Simulation summary

[r²SCAN] Zn₅FeTi₆ (Immm): calculated bandgap energy = 0.0 eV
[r²SCAN] CaRhIrGe2 (I-4m2): reflectivity at 450 nm = 39 %, reflectivity at 550 nm = 47 %, reflectivity at 633 nm = 47 %, reflectivity at 650 nm = 48 %
[r²SCAN] CuIrGe₄ (I4/mcm): shortest Ge–Ge bond length = 2.55 Å, shortest Ir–Cu distance = 2.58 Å
[r²SCAN] UNa₂O₄ (Cmmm): shear modulus G = 27.9 GPa, Young's modulus E = 69.2 GPa, lateral contraction ratio ν = 0.24, D_calc = 5.11 g/cm^3, bulk modulus of elasticity = 33.6 GPa, universal anisotropy = 3.5 [observed: density = 5.71 g/cm³ (orthorhombic)]
[r2SCAN+rVV10] GeH3SBr3 (Pc): mean atoms-in-molecules (AIM) charge on Ge = 0.98 e, mean atoms-in-molecules (AIM) charge on H = 0.16 e, mean atoms-in-molecules (AIM) charge on S = 0.23 e, mean atoms-in-molecules (AIM) charge on Br = -0.56 e
[r2SCAN + spin-orbit coupling] CdCaLi₂Cl₆ (R3): valence-band spin splitting = 31 meV, CB spin splitting = 0.00 meV
[r²SCAN] Zr₄AsN₃ (P6₃/mmc): mean atoms-in-molecules (AIM) charge on Zr = 1.84 e, mean atoms-in-molecules (AIM) charge on As = -1.45 e, mean atoms-in-molecules (AIM) charge on N = -1.97 e
[r²SCAN] beta-Ga₂Au₇: partial DOS of Au 5d states at EF per eV and Au atom = 0.077, partial DOS of Ga 4s states at EF per eV and Ga atom = 0.12, partial DOS of Ga 4p states at EF per eV and Ga atom = 0.33
[r²SCAN] MgNi2Zn (Fm-3m): average Bader volume per Mg atom = 5.0 Å3, average Bader volume per Ni atom = 15.7 Å3, average Bader volume per Zn atom = 13.3 Å3
[r²SCAN] Al₂Mg₁₅Ba₂ (R3̄m): width of the photon-energy range with hyperbolic dispersion = 0.00 eV, average interband dielectric loss factor ε″ over the 800–2500 nm band = 62
[HSE06] AuFr₂AsCl₆ (Fm3̄m): calculated Eg (direct) = 2.24 eV, calculated band gap in the presence of spin-orbit coupling = 0.72 eV, calculated minimum direct band gap with spin-orbit coupling = 2.14 eV
[r2SCAN+rVV10] C₆H₁₄CuN₂O₅ (C2/c): ΔEf = -0.6 eV atom⁻¹
[r²SCAN] SnGaIn₅ (Imma), Sn-119 Moessbauer spectrometry: Sn Mössbauer shift δ (w.r.t. CaSnO₃ or SnO₂) = 2.86 mm/s, tin quadrupole splitting Δ = -0.27 mm/s, Vzz(Sn) = 3.24 ×10²¹ V/m², (Vxx − Vyy)/Vzz at the Sn site = 0.07
[r²SCAN] AlPd₂Sr (R3̄m): mean atoms-in-molecules (AIM) charge on Sr = 1.39 e, mean atoms-in-molecules (AIM) charge on Pd = -1.44 e, mean atoms-in-molecules (AIM) charge on Al = 1.48 e
[r²SCAN] Rh₂AuTe₄ (C2/m): free-carrier plasma frequency = 3.03 eV, rms electron group velocity at EF = 4.84 ×10⁵ m/s, ρ0λ product = 30.5 ×10⁻¹⁶ Ω m², lowest free-carrier plasma energy = 2.11 eV, highest plasma frequency ωp in any direction = 3.54 eV, ρ0λ along the best axis = 24.4 ×10⁻¹⁶ Ω m²
[r²SCAN] IrCeSi₃ (I4mm): Re εr at 633 nm wavelength = 3.6, absorptive part ε2 of the complex permittivity for 633 nm light = 27
[r2SCAN+rVV10] SnCaSe₂ (P4/nmm): shear modulus G = 30.5 GPa, Young's modulus E = 76.4 GPa, lateral contraction ratio ν = 0.25, D_calc = 4.96 g/cm^3, bulk modulus of elasticity = 51.2 GPa, universal anisotropy = 1.5
[r²SCAN] Au₂Ba₁₃ (P1̄): bulk modulus K = 9 GPa
[r²SCAN] Pt₄VCa₂Ge₃ (P4̄m2): density of states at the Fermi energy including spin-orbit interaction = 0.48 per eV per atom
[r2SCAN shifted to the HSE06 gap] Ca2GaSbO6 (P21/c): static refractive index n(0) = 1.92, optical dielectric constant = 3.68, refractive index at 589 nm = 1.95, Δn(λ → ∞) = 0.011, birefringence at 589 nm = 0.012, Abbe number (νd) = 39
[r2SCAN+rVV10] Np₃Ag₂NaS₈ (R3m): unsigned on-site spin magnetic moment (Np, w/ SOC) = 2.72 μ_B
[r2SCAN shifted to the HSE06 gap] RuSbAs (Pmn2₁): static refractive index n(0) = 4.37, optical dielectric constant = 19.1, refractive index at 589 nm = 4.77, Δn(λ → ∞) = 0.619, birefringence at 589 nm = 0.434, absorption threshold for vertical transitions at α = 1 μm⁻¹ = 1.21 eV
[r²SCAN] SrPdAu4 (F-43m): abs. cross section per particle volume (small sphere in water, 400–700 nm) = 22 μm²/μm³, abs. cross section per particle volume (small sphere in water, 700–1350 nm) = 3.3 μm²/μm³
[HSE06] PtP2S6 (R3): calculated Eg (direct) = 2.22 eV, calculated band gap in the presence of spin-orbit coupling = 2.08 eV, calculated minimum direct band gap with spin-orbit coupling = 2.19 eV
[r2SCAN+U] MgCrVP₂O₁₀H₂ (P1̄): volume per atom = 10 Å³/atom
[r²SCAN] PtPdSr₂N₂ (Pmmm): volume per atom = 19 Å³/atom
[r2SCAN+rVV10] LaTe3 (Cmcm) (remark: metallic, and in good metals electrons carry most of the heat): electronic contribution to the thermal conductivity (WF law, PBEsol with SOC, 300 K) = 26 W/mK, ratio of bulk modulus to shear modulus = 1.78, compressional wave velocity = 3.32 km s⁻¹, vt = 1.88 km s⁻¹, vm = 2.09 km s⁻¹, Debye temperature TD = 196 K, minimum lattice thermal conductivity = 0.39 W/mK [observed: Debye temperature = 180.4 K (single crystal, calorimetric, relaxation calorimetry)]
[r²SCAN] Ag₂LiPO₄ (I4̄): hull distance = 10 meV/atom, E_coh = 4.43 eV atom⁻¹, D_calc = 5.39 g/cm^3
[r2SCAN+rVV10] ZrTaTe4 (C2/m): lightness in the CIE L*a*b* color space = 62, CIE a* = 7, CIELAB b* (+ yellow, − blue) = 3, C*ab = 8
[r²SCAN] K2SbF5 (P21/c): number of 3p electrons per potassium atom in filled states = 6.0, mean energy of the filled potassium 3p states measured from the valence band edge = -11.32 eV, number of 5s electrons per antimony atom in filled states = 1.6, mean energy of the filled antimony 5s states measured from the valence band edge = -5.24 eV, number of 5p electrons per antimony atom in filled states = 1.2, mean energy of the filled antimony 5p states measured from the valence band edge = -3.75 eV
[r2SCAN+U] VMgSi₂O₆ (C2/c): hull distance = 29 meV/atom, D_calc = 3.46 g/cm^3
[r²SCAN] PtZn2 (Cmcm): free-carrier plasma frequency = 6.86 eV, rms electron group velocity at EF = 10.7 ×10⁵ m/s, ρ0λ product = 11.5 ×10⁻¹⁶ Ω m², lowest free-carrier plasma energy = 5.57 eV, highest plasma frequency ωp in any direction = 8.45 eV, ρ0λ along the best axis = 7.82 ×10⁻¹⁶ Ω m²